First-principles data

La₃Rh₂In₃ (No. 189) by DFT-PBEsol → lattice parameter a 7.603 angstrom, unit-cell parameter c 3.944 angstrom, density ρ 8.133 g/cm^3, mean NN distance 2.992 angstrom, In–neighbour distance averaged over the 10 closest atoms 3.230 angstrom
Ba₈V₇O₂₂ (No. 166) by DFT-r2SCAN → lattice parameter a 5.776 angstrom, unit-cell parameter c 57.45 angstrom; vs measured: a = 5.784, c = 57.074 Å (diffraction)
gamma-WO₃, Si_W center (site 2 of 2), substitution level 1/8 by DFT-r2SCAN → lattice parameter a 7.417 angstrom, lattice parameter b 7.294 angstrom, unit-cell parameter c 10.58 angstrom, ⟨d⟩ from the doped site to its 6 NNs 1.779 angstrom, change in average atomic volume -4.267 %
MoRh6Sn (P4/mmm), Ge substituting for Sn, 1 in 4 by DFT-r2SCAN → lattice parameter a 3.855 angstrom, unit-cell parameter c 7.755 angstrom, ⟨d⟩ from the doped site to its 12 NNs 2.735 angstrom, change in average atomic volume -1.014 %
Au₅Al₂ (No. 2) by DFT-PBEsol → lattice parameter a 5.982 angstrom, lattice parameter b 6.453 angstrom, unit-cell parameter c 7.444 angstrom
Ca14Mg4SN11 (P1) by DFT-HSE06 → lattice parameter a 7.139 angstrom, lattice parameter b 8.514 angstrom, unit-cell parameter c 9.383 angstrom
ordered Mg₀.₅Zn₀.₅Zr₂ (No. 123), Sc_Zr center (next to 4 Mg and 8 Zr), substitution level 1/16 by DFT-PBEsol → lattice parameter a 3.162 angstrom, unit-cell parameter c 12.65 angstrom, ⟨d⟩ from the doped site to its 12 NNs 3.176 angstrom, change in average atomic volume 1.301 %
GeSb₄S₇ (No. 164) by r2SCAN+rVV10 → lattice parameter a 3.873 angstrom, unit-cell parameter c 21.68 angstrom
Hf₅Te₄ (No. 87), Re_Hf center (12-fold site), substitution level 1/15 by DFT-r2SCAN → lattice parameter a 10.67 angstrom, unit-cell parameter c 3.808 angstrom, ⟨d⟩ from the doped site to its 12 NNs 3.034 angstrom, change in average atomic volume -0.446 %
Pb2SO4F2 (C2/c), Cl substituting for F, 1 in 8 by DFT-HSE06 → lattice parameter a 14.72 angstrom, lattice parameter b 4.593 angstrom, unit-cell parameter c 8.790 angstrom, ⟨d⟩ from the doped site to its 4 NNs 2.881 angstrom, change in average atomic volume 6.827 %
Ba₂LaNbO₆ (No. 12), Lu_Ba center, substitution level 1/6 by DFT-r2SCAN → lattice parameter a 10.37 angstrom, lattice parameter b 6.117 angstrom, unit-cell parameter c 6.015 angstrom, ⟨d⟩ from the doped site to its 5 NNs 2.249 angstrom, change in average atomic volume -2.499 %
Cu2SnS3 (Cc), I substituting for S (site 3 of 3), 1 in 18 by DFT-r2SCAN → lattice parameter a 6.666 angstrom, lattice parameter b 11.62 angstrom, unit-cell parameter c 6.781 angstrom, ⟨d⟩ from the doped site to its 4 NNs 2.799 angstrom, change in average atomic volume 2.881 %
ordered CdS₀.₂₅Se₀.₂₅Te₀.₅ (No. 121) by DFT-r2SCAN → lattice parameter a 6.301 angstrom, unit-cell parameter c 12.50 angstrom
W₂RuAl₅ (No. 123), Ge_Al center (next to 8 Al and 4 W), substitution level 1/20 by DFT-r2SCAN → lattice parameter a 3.795 angstrom, unit-cell parameter c 8.228 angstrom, ⟨d⟩ from the doped site to its 12 NNs 2.777 angstrom, change in average atomic volume 0.227 %
ordered Ga₀.₈Al₀.₂As₀.₂Sb₀.₈ (No. 44) by DFT-HSE06 → lattice parameter a 4.286 angstrom, lattice parameter b 4.288 angstrom, unit-cell parameter c 30.23 angstrom
La2Rh4ZnGe3 (P-4m2) by DFT-r2SCAN → lattice parameter a 4.254 angstrom, unit-cell parameter c 10.24 angstrom
L12 AuCu₃, In_Cu center, 4.17% In-doped by DFT-r2SCAN → lattice parameter a 3.764 angstrom, ⟨d⟩ from the doped site to its 12 NNs 2.739 angstrom, change in average atomic volume 2.476 %
RbNaS (No. 129), Ag_Na center, substitution level 1/8 by DFT-r2SCAN → lattice parameter a 4.656 angstrom, unit-cell parameter c 7.563 angstrom, ⟨d⟩ from the doped site to its 4 NNs 2.753 angstrom, change in average atomic volume -1.346 %
Au₂ZnAt₄ (No. 111) by DFT-PBEsol → lattice parameter a 6.478 angstrom, unit-cell parameter c 6.034 angstrom
Fr₂NaAlCl₆ (No. 225), Ca_Na center, substitution level 1/4 by DFT-r2SCAN → lattice parameter a 10.45 angstrom, ⟨d⟩ from the doped site to its 6 NNs 2.754 angstrom, change in average atomic volume 1.510 %
CaIn₃ (No. 194), Hf_Ca center, substitution level 1/6 by DFT-r2SCAN → lattice parameter a 6.676 angstrom, unit-cell parameter c 5.208 angstrom, ⟨d⟩ from the doped site to its 12 NNs 3.234 angstrom, change in average atomic volume -3.026 %
SnS (No. 38), P_S center (4-fold site), substitution level 1/12 by r2SCAN+rVV10 → lattice parameter a 3.868 angstrom, lattice parameter b 9.459 angstrom, unit-cell parameter c 8.328 angstrom, ⟨d⟩ from the doped site to its 4 NNs 2.618 angstrom, change in average atomic volume -0.849 %
Fr2LiAlF6 (P-3m1), Cs substituting for Fr, 1 in 6 by DFT-r2SCAN → lattice parameter a 6.309 angstrom, unit-cell parameter c 4.994 angstrom, ⟨d⟩ from the doped site to its 12 NNs 3.245 angstrom, change in average atomic volume -0.983 %
ordered Sn₀.₁Si₀.₉ (No. 8), Al_Si center (site 4 of 5), substitution level 1/45 by DFT-r2SCAN → lattice parameter a 6.815 angstrom, lattice parameter b 19.67 angstrom, unit-cell parameter c 3.922 angstrom, ⟨d⟩ from the doped site to its 4 NNs 2.478 angstrom, change in average atomic volume 0.427 %
GeSi5 (R3) by DFT-PBEsol → lattice parameter a 6.666 angstrom, unit-cell parameter c 19.09 angstrom
TiTaMo2 (Cmcm) by DFT-r2SCAN → lattice parameter a 6.371 angstrom, lattice parameter b 8.979 angstrom, unit-cell parameter c 4.532 angstrom, density ρ 10.78 g/cm^3, mean NN distance 2.742 angstrom, minimum interatomic distance 2.742 angstrom
Ca3ZnAl3Sn2 (P31m) by DFT-r2SCAN → lattice parameter a 7.343 angstrom, unit-cell parameter c 4.475 angstrom
Sr₂SnO₄ (No. 138), K_Sr center, substitution level 1/8 by DFT-r2SCAN → lattice parameter a 5.784 angstrom, unit-cell parameter c 12.57 angstrom, ⟨d⟩ from the doped site to its 7 NNs 2.790 angstrom, change in average atomic volume 0.950 %
ordered WSe₀.₅Te₁.₅ (No. 8), As_Se center (site 2 of 2), substitution level 1/4 by r2SCAN+rVV10 → lattice parameter a 28.29 angstrom, lattice parameter b 3.491 angstrom, unit-cell parameter c 6.040 angstrom, ⟨d⟩ from the doped site to its 3 NNs 2.520 angstrom, change in average atomic volume -0.809 %
Hf₃Co₂Ni₄Si₆ (No. 12) by DFT-r2SCAN → lattice parameter a 10.35 angstrom, lattice parameter b 3.714 angstrom, unit-cell parameter c 11.15 angstrom
MgNi4O8 (R-3m), Ag substituting for Ni (site 2 of 2), 1 in 8 by DFT-PBEsol → lattice parameter a 5.744 angstrom, unit-cell parameter c 14.72 angstrom, ⟨d⟩ from the doped site to its 6 NNs 2.133 angstrom, change in average atomic volume 4.513 %
CuTa₂O₆ (No. 2), Ti_Ta center, substitution level 1/8 by DFT-r2SCAN (remark: not the ground state) → lattice parameter a 3.855 angstrom, lattice parameter b 5.129 angstrom, unit-cell parameter c 6.382 angstrom, change in average atomic volume -1.641 %